Calculated properties

Crystal & Symmetry & Case & measured & Functional & Calculated bandgap energy [eV] \\
\hline
RuTe2 & Pa-3 & (001) surface, 12.9 Å film & bulk RuTe2 (Pa-3): band gap 0.39 eV (single crystal, optical absorption) & PBE0@PBE & 1.56 \\
Zn$_3$HgS$_4$(010) surface & Cm & slab thickness = 9.6 Å & - & LAK & 2.50 \\
Al$_2$B$_2$AsP$_2$Sb & P1 & - & - & HSE06+D3(BJ) & 0.00 \\
WS$_2$ & P6$_3$/mmc & isolated sheet, 2-layer & WS2 (2H monolayer, P63/mmc): optical gap 2.02 eV (monolayer, 300 K, photoluminescence) & DFT (LDA) & 1.34 \\
AlGa$_2$AsSb$_2$(100) surface & Imm2 & slab thickness = 8.6 Å & - & WC & 0.52 \\
In$_3$Sc$_2$Y$_2$N$_7$ & Imm2 & - & - & HSEsol & 2.22 \\
B$_2$NP(11-20) surface & R3m & slab thickness = 13.0 Å & - & DFT-PBEsol & 0.00 \\
AlScN$_2$ & P3m1 & - & - & DFT-HSE06 & 4.53 \\
anti-K2NiF4-type Sr$_4$Sb$_2$O(100) surface & - & slab thickness = 9.9 Å & - & DFT-PBEsol & 0.42 \\
AlH3 & R-3c & (11-20) surface, 4.5 Å film & bulk AlH3 (R-3c): optical gap 3.72 eV (powder, UV-vis diffuse reflectance absorption edge) & r2SCAN+D3(BJ) & 3.56 \\
Ag$_4$SrBaAs$_4$ & I4$_1$/amd & - & - & AM05 & 0.00 \\
Al$_2$AsBi & R3m & - & - & DFT-HSE06 & 0.34 \\